Calculated properties

Compound, Space group, Case, Theory, Remark, Result, experiment
C4H3Cl2NS, P21/c, under 3 GPa, r2SCAN+D3(BJ), -, longest N–X distance (X = first-shell neighbor) 1.365 Å; volume change -14.61 %, -
4H-SnS2, -, "+2% uniaxial deformation along [11-20], cell otherwise fixed", r²SCAN, -, calculated energy gap 1.6 eV, "unstrained SnS2 (4-layer polytype, P63mc): band gap = 2.22 eV (optical absorption)"
beta-MoB2, -, -, TPSS, -, density of states within about 0.2 eV of the Fermi energy 0.314 states/eV per atom, -
Sr2ZrTiN4, P4mm, -, r²SCAN, -, hole effective mass (harmonic mean over directions) 0.571 m_e, -
MgCo2AsP, I4mm, -, HSE06, -, calculated energy gap 0.0 eV, -
Al5NPAs3, R3m, -, HSE06, -, calculated energy gap 0.6 eV, -
PbSnMgTe3, C2/m, "C2 chemical order, 57% hetero-pairs", HSE06, doubtful: a label or description may not fit the structure that was computed, median energy of optical excitations 2.858 eV; energy relative to the Imm2 ordering -5.575 meV/atom, -
Pb3Sn2CdTe6, C2/m, under 1.5 GPa, HSE06, -, lattice constant a 19.50 Å; b lattice parameter 4.471 Å; c 8.944 Å; calculated density 7.618 g/cc; average nearest-neighbor distance 3.112 Å; shortest Cd nearest-neighbour distance 3.042 Å, -